orthorhombic CoDySi (Pnma)
functional: DFT (PBE)
lattice constant a: 6.944 Å
unit-cell parameter b: 4.209 Å
cell length c: 6.739 Å
mass density: 8.414 g/cm3
average distance from each atom to its closest neighbor: 2.509 Å
shortest interatomic distance d$_{min}$: 2.348 Å
lab value: a = 6.866, b = 4.158, c = 7.086 Å (single crystal, single-crystal X-ray diffraction, on the paper's own axes)

orthorhombic SnHf$_{2}$GeO$_{8}$ (Immm)
functional: DFT (PBEsol)
remark: doubtful: it includes the strain energy of another functional's geometry
ΔH$_{mix}$ relative to HfGeO$_{4}$ (Cmmm) and HfSnO$_{4}$ (Cmmm): 3.065 meV atom⁻¹